Computed values

With DFT (r2SCAN), we obtain for Pb₂SbBr in P3m1 (under biaxial strain of +0.75% in the (0001) plane) a cell volume per atom of 39 Å3/atom.

Calculations on ferroelectric LiNbO₃ in R3c (under biaxial strain of +1.5% in the (112̄0) plane) with PET-OMat-S (machine-learned potential) yield a cell volume per atom of 11 Å3/atom. In experiments on unstrained LiNbO3 (R3c), the volume is 10.55 Å³/atom (diffraction).

With MACE-MPA-0 (machine-learned potential), we obtain for FeCoMn2 in F-43m (+2% biaxial strain in the (111) plane) a cell volume per atom of 12 Å3/atom.

Calculations on LaCu₂ in P6/mmm with r²SCAN+D4 yield a cell volume per atom of 20 Å3/atom. In experiments on it, the volume is 20.76 Å³/atom (diffraction).